Computed values

[PBEsol] NaLiAl₂O₄ (sodium lithium aluminum oxide) in C2/m, monoclinic: lowest optical phonon at the zone centre (negative if imaginary) = 178.4 cm⁻¹, mean electronic relative permittivity = 3.039, long-wavelength refractive index (mean over directions) = 1.743
[rev-vdW-DF2] intermetallic Au₂PdInSn₄ in P2/m, monoclinic: volume = 24.9 Å³/atom
[PET-OMat-S (machine-learned potential)] GeSi6C7 in R3m: shear modulus (Hill average) = 177.2 GPa, Young's modulus (Hill average) = 411.6 GPa, elastic constant C11 = 460.4 GPa, elastic constant C12 = 96.25 GPa, elastic constant C13 = 50.10 GPa, elastic constant C33 = 508.6 GPa
[PBE] Ba2HfO4 in I4/mmm: volume = 17.1 Å³/atom
[HSE06@PBE] Cs₂PbSnBr₆ (cesium lead tin bromide) in P4/mmm, tetragonal, on the lattice of Cs2PbSnI6: computed smallest direct gap = 2.320 eV
[PBE] intermetallic Ru₅Pt in P6̄m2, hexagonal: density of states within about 0.2 eV of the Fermi level = 0.964 states/eV per atom, shear modulus (Hill average) = 154.4 GPa, Young's modulus (Hill average) = 394.8 GPa, elastic constant C11 = 530.0 GPa, elastic constant C12 = 182.5 GPa, elastic constant C13 = 174.4 GPa
[PBE] ordered Ga₀.₅Al₁.₅O₃ in Cm, monoclinic, -1% uniaxial strain along [100]: volume = 10.0 Å³/atom
[HSE06@PBE] Mg₂PBr in P6̄m2, hexagonal, +4.5% shear strain between [1-100] and [11-20]: computed band gap = 1.58 eV
[RPBE] CoCuCr₄O₈ (cobalt copper chromium oxide) in F4̄3m, cubic (remark: not the ground state; doubtful): density of states within about 0.4 eV of the Fermi level = 0.379 states/eV per atom, spin polarisation near the Fermi level = 81.10 %
[EAM (force field)] intermetallic FeCu₃ in P4/mmm, tetragonal (remark: doubtful): volume = 11.9 Å³/atom
[rVV10] Ge₂Al₂Te₅ in P3̄m1, trigonal, on the lattice of Ge2Ga2Te5 (remark: doubtful): density of states within about 0.2 eV of the Fermi level = 0.119 states/eV per atom
[LDA] calcite-type zinc(II) carbonate, -2% biaxial strain in the (10-10) plane: computed smallest direct gap = 4.447 eV
[PET-MAD-S 1.6 (machine-learned potential)] Y₂InN₃ (yttrium indium nitride) in P3̄m1, trigonal: elastic constant C44 = 73.17 GPa, Poisson's ratio (Hill average) = 0.279, longitudinal speed of sound in a polycrystal = 6.595 km/s, transverse speed of sound in a polycrystal = 3.652 km/s, elastic Debye temperature = 503.5 K
[MACE-MPA-0 (machine-learned potential)] Au₄VO₄ (gold vanadium oxide) in I4̄2m, tetragonal, +3% uniaxial strain along [001], other dimensions held: energy relative to the unstrained cell = 3.989 meV/atom, uniaxial stress, positive in tension = 2.643 GPa
[PBEsol] InGa3P3As in Cm, -1% biaxial strain in the (001) plane: longest distance from Ga to its first shell of neighbours = 2.461 Å, strain normal to the (001) plane = 0.784 %
[r2SCAN+rVV10] MgAl₂HfO₆ (magnesium aluminum hafnium oxide) in P4/mmm, tetragonal: energy of formation = -2.97 eV/atom
[PBE] C in Fd-3m, -1% biaxial strain in the (001) plane: mean electron mass = 0.40 m_e; vs measured: unstrained C (diamond, Fd-3m): electron mass = 0.386 m_e (single crystal, conductivity, time-resolved cyclotron resonance)
[PBEsol] VNbO₄ (vanadium niobium oxide) in Cmmm, orthorhombic, +3% biaxial strain in the (010) plane: density of states within about 0.2 eV of the Fermi level = 0.608 states/eV per atom, spin polarisation near the Fermi level = 86.66 %, largest spin moment on one atom = 1.285 μB, energy relative to the unstrained cell = 30.94 meV/atom, mean in-plane stress, positive in tension = 14.60 GPa
[PBEsol] TaRuCo2 in P4/mmm: density of states within about 0.2 eV of the Fermi level = 1.052 states/eV per atom, mean Fermi velocity = 3.162 10⁵ m/s
[SCAN] rock-salt lead monosulfide: longitudinal speed of sound in a polycrystal = 3.687 km/s, transverse speed of sound in a polycrystal = 2.085 km/s, elastic Debye temperature = 232.0 K; vs measured: longitudinal speed of sound = 3.649 km/s (295 K, Voigt-Reuss-Hill average of measured elastic constants), transverse speed of sound = 1900 m/s, or 1.9 km/s (300 K, ultrasonic pulse-echo), Debye temperature = 227 K (200 K, calorimetric)
[LDA] ZrCl (zirconium(I) chloride) in R3̄m, rhombohedral (remark: doubtful: it includes the strain energy of another functional's geometry): energy of formation = -1.51 eV/atom; vs measured: formation enthalpy = -63 kcal/mol (single crystal, 298.15 K)
[PBEsol] KLaRu2O6 in I-42m, -0.75% biaxial strain in the (001) plane: density of states within about 0.2 eV of the Fermi level = 0.596 states/eV per atom, spin polarisation near the Fermi level = -13.54 %, largest spin moment on one atom = 1.033 μB, energy relative to the unstrained cell = 1.201 meV/atom, mean in-plane stress, positive in tension = -2.212 GPa
[PBEsol] Y₂InGaO₆ (yttrium indium gallium oxide) in R3, rhombohedral, at 12 GPa: volume = 11.9 Å³/atom
[PBEsol0] Ge13Si in R3m, +3% biaxial strain in the (10-10) plane: computed smallest direct gap = 0.722 eV